Formula & Space group & System & Functional & Remark & Result & experiment \\
\hline
Mg1 O3 Zn2 & Imm2 & +1.2% uniaxial deformation along [001] & GGA-PBEsol & - & volume per atom 11.9 Å^3/atom & - \\
Au1 I6 In1 K2 & P4/mmm & - & PET-OMat-S (machine-learned potential) & - & Voigt–Reuss–Hill shear modulus 6.40 GPa; Hill Young's modulus EH 17.33 GPa; elastic constant C11 37.82 GPa; elastic constant C12 11.98 GPa; elastic constant C13 12.82 GPa; elastic constant C33 29.68 GPa & - \\
InBeAs & P63/mmc & - & GGA-PBEsol & - & mean density of states in a window of roughly ±0.2 eV centred on EF 0.226 states/eV per atom & - \\
Ba3 Ca1 & Fm3̄m & - & GGA-PBE & - & mean density of states in a window of roughly ±0.2 eV centred on EF 1.651 states/eV per atom; energy relative to the P63/mmc phase -4.26 meV atom⁻¹ & - \\
Co2 Fe1 Ni1 & P4/mmm & - & GGA-PBEsol & - & ΔHf -0.02 eV per atom & - \\
Ba2 Nb1 O6 Sn1 & P4/mmm & - & GGA-PBE & - & volume per atom 14.8 Å^3/atom & - \\
manganese disulfide (MnS₂) & Pa3̄ & - & GGA-PBEsol & - & total magnetic moment per atom 0.33 μB/atom & - \\
aluminum nitride (AlN) & F4̄3m & using the GaN cell parameters & MACE-MPA-0 (machine-learned potential) & - & Voigt–Reuss–Hill shear modulus 112.7 GPa; Hill Young's modulus EH 272.3 GPa; elastic constant C11 249.0 GPa; elastic constant C12 109.0 GPa; elastic constant C44 155.1 GPa & unstrained AlN (P63mc): shear modulus 127 GPa (typical polycrystalline ceramic, density 3.23 g/cm3); unstrained AlN (phase not stated): Young's modulus 310 GPa (ceramic, liquid-phase sintered) \\
strontium cyanamide (SrCN₂) & R3̄m & using the CaCN₂ cell parameters & MACE-MPA-0 (machine-learned potential) & - & lowest q = 0 optical phonon frequency ν_opt (minus sign if imaginary) 253.5 cm^-1 & - \\
C5 Si4 Sn1 & P3m1 & +2% uniaxial deformation along [0001] & GGA-PBE & - & calculated min. direct gap 2.183 eV & - \\
sodium lanthanum titanate (NaLaTi₂O₆) & I4̄2m & - & GGA-PBEsol & - & CBM effective mass 0.70 m_e & - \\
Ge2 O8 Si1 Sn1 & C2/m & +1% (001) biaxial strain, out-of-plane dimension fixed & GGA-PBEsol & - & hole effective mass (harmonic mean over directions) 1.386 m_e; strain-induced change in total energy 3.039 meV atom⁻¹; mean in-plane normal stress in the tension-positive convention 5.507 GPa & - \\
Se4 Sn1 Zr1 & - & 2D form & LDA & - & calculated band-gap energy 0.00 eV & - \\
Se2 Te2 Ti5 & C2/m & -1.2% (100) biaxial strain & GGA-PBEsol & - & volume per atom 18.6 Å^3/atom & - \\
Al1 Ga1 N2 & P3m1 & ordered P3m1 structure with 33% unlike-atom pairs & PBE0@PBE & - & calculated band-gap energy 4.56 eV & - \\
Cu1 Ge1 O2 & P4/nmm & - & LDA & doubtful: it includes the strain energy of another functional's geometry & ΔHf -0.97 eV per atom & - \\
cubic silicon nitride & - & - & HSE06@PBE & - & calculated min. direct gap 4.824 eV & band gap 5.05 eV \\
α-cristobalite silica & - & - & MACE-MPA-0 (machine-learned potential) & - & energy relative to the Cc phase -0.29 meV atom⁻¹ & - \\
rocksalt scandium bismuthide & Fm3̄m & +1% uniaxial deformation along [111] & PET-MAD-S 1.6 (machine-learned potential) & - & strain-induced change in total energy 0.177 meV atom⁻¹; uniaxial stress (tension positive) 0.287 GPa & - \\
Mg1 O6 Ti2 Zn1 & C2/c & - & rigid-ion Morse (force field) & doubtful: it relaxed to a cell whose proportions differ from the given one's by over 8%; without LO-TO splitting & maximum zone-center phonon frequency (no LO-TO splitting) 932 cm^-1 & - \\
Al1 As1 In2 Sb2 & Imm2 & +2.4% (100) biaxial strain & LDA & - & volume per atom 30.3 Å^3/atom & - \\
S3 Te1 Ti1 W1 & P3m1 & - & r²SCAN & doubtful: it includes the strain energy of another functional's geometry & ΔHf -0.88 eV per atom & - \\
manganese selenide (MnSe) & I4̄m2 & - & r²SCAN & - & calculated band-gap energy 2.19 eV & MnSe (NaCl type, Fm-3m): band gap 2.5 eV \\
Ge2 Mg1 S5 Sn1 & P3m1 & - & rev-vdW-DF2 & - & D_calc 3.936 g/cm3; mean nearest-neighbour distance 2.540 Å; a-axis length 3.823 Å; c 14.95 Å; mean radius of the first coordination shell around the sulfur site 2.725 Å & - \\